DFT results

Experimentally, Mn2As (P4/nmm) has a volume of 14.86 Å³/atom (diffraction). DFT (PBEsol) predicts that Mn₂As (dimanganese arsenide) (P4/nmm) has a volume per atom of 13.1 Å³ per atom.

PET-OMat-S (machine-learned potential) predicts that MoN₆W₅ (P6̄m2) (+0.5% biaxial strain in the (0001) plane) has a volume per atom of 10.4 Å³ per atom.

PBE+D3 gives zinc-blende gallium(III) antimonide (F4̄3m) a volume per atom of 29.6 Å³ per atom.

SCAN gives Al₂Mn₆Pt (P6̄2m) (at 15 GPa) (remark: doubtful) a volume per atom of 11.0 Å³ per atom.

DFT (PBE) predicts that TiV2TaO8 (Pm) has a volume per atom of 10.9 Å³ per atom.

DFT (r2SCAN) predicts that ordered Cd₀.₅Zn₀.₅Se₀.₅Te₀.₅ (R3m) (-2.4% biaxial strain in the (10-10) plane) has a volume per atom of 28.0 Å³ per atom.

DFT (r2SCAN) gives CaPb₂ (P6₃/mmc) a volume per atom of 32.2 Å³ per atom.

DFT (LDA) gives Ga5BP6 (Cm) a volume per atom of 18.1 Å³ per atom.